lithium uranate (space group Cmmm) was studied in HSE06, where its computed minimum vertical band gap equals 3.979 eV.
Within DD-PBE0, C4F12O5Sb2 (space group C2/c) is found to have a computed minimum vertical band gap of 9.569 eV.
Cd4Hf3SnO12 (space group P-1) (-3% uniaxial strain along [001]) was studied in HSE06, where its computed minimum vertical band gap equals 3.796 eV and its median optical excitation energy equals 9.833 eV.
HfGeO4 (space group I41/a) (+1.2% biaxial strain in the (110) plane) was studied in HSE06, where its computed minimum vertical band gap equals 6.200 eV and its median optical excitation energy equals 11.40 eV.
YAlCl6 (space group C2) (-2% biaxial strain in the (001) plane) was studied in r2SCAN+rVV10, where its computed minimum vertical band gap equals 5.183 eV.
Within GW (G₀W₀@r2SCAN), KPH (space group P1) (-1.5% uniaxial strain along [100]) is found to have a computed minimum vertical band gap of 3.677 eV.
MoCo2NiSi5 (space group Cm) was studied in HSE06 (remark: doubtful), where its computed minimum vertical band gap equals 0.941 eV.
C6H12N2Te4Sn (space group C2/c) was studied in HSE06, where its computed minimum vertical band gap equals 2.206 eV and its hole conductivity effective mass (directional harmonic mean) equals 0.906 m0.
Within HSE06+D3(BJ), SbAs5S3Se6 (space group Cm) (+3% uniaxial strain along [100]) is found to have a computed minimum vertical band gap of 1.074 eV.
C5H4Br2OS2 (space group C2/c) (at 4 GPa) was studied in DSH, where its computed minimum vertical band gap equals 3.843 eV.
Hg2Cd4S3Se3 (space group P3m1) (+1.6% biaxial strain in the (0001) plane) was studied in r2SCAN, where its computed minimum vertical band gap equals 0.404 eV.
BiN2F5 (space group Immm) (+3% biaxial strain in the (100) plane, other dimensions held) was studied in evGW0@r2SCAN, where its computed minimum vertical band gap equals 7.468 eV.
monoclinic Ba2BiTaO6 (-1.5% biaxial strain in the (010) plane) was studied in CAM-B3LYP, where its computed minimum vertical band gap equals 6.542 eV. As measured, Ba2BiTaO6 (R-3) has a band gap of 3.2 eV (film, 40 nm, optical absorption).
Within vdW-DF2, ScBiS3 (space group R3c) (+2% biaxial strain in the (0001) plane) is found to have a computed minimum vertical band gap of 1.699 eV.
Within evGW0@r2SCAN, Ba3P2O2S6 (space group P-3m1) is found to have a computed minimum vertical band gap of 4.077 eV.
Within HSE06+D3, C8H10 (space group P21/c) (at 3 GPa) is found to have a computed minimum vertical band gap of 5.079 eV.
Rb2AgTlF6 (space group Fm-3m) was studied in PBEsol+U+SOC, where its computed minimum vertical band gap equals 0.313 eV.
tetragonal strontium zirconate (at 3 GPa) was studied in WC, where its computed minimum vertical band gap equals 3.755 eV.
Within B1WC, γ-SeO2 (space group Pmc21) (+3.6% shear strain between [001] and [100]) is found to have a computed minimum vertical band gap of 5.138 eV.
Within HSE06, Cu2ZnTiS4 (space group I-4) is found to have a computed minimum vertical band gap of 2.209 eV, a Voigt–Reuss–Hill shear modulus of 23.66 GPa, a Hill Young's modulus EH of 64.24 GPa, an elastic stiffness constant C11 of 96.07 GPa, an elastic stiffness constant C12 of 62.58 GPa and an elastic stiffness constant C13 of 65.23 GPa.
C13H11Br2N2Sb (space group Cm) (+1.6% biaxial strain in the (001) plane) was studied in HSE06, where its computed minimum vertical band gap equals 2.998 eV, its E_strained − E_unstrained equals 0.079 meV/atom and its average of the two in-plane principal stresses (tension taken as positive) equals 0.078 GPa.
Within SCAN+rVV10, Rb3NbO4 (space group I-42m) (+1.5% biaxial strain in the (100) plane) is found to have a computed minimum vertical band gap of 3.572 eV.
tetradymite-type Sb2SeTe2 was studied in HSE06, where its computed minimum vertical band gap equals 0.203 eV. When Sb2SeTe2 (R-3m) is measured, the band gap is 0.34 eV (296 K, optical transmission).
Within PBEsol, Ba2Sb2O7 (space group C2/m) is found to have a computed minimum vertical band gap of 2.500 eV.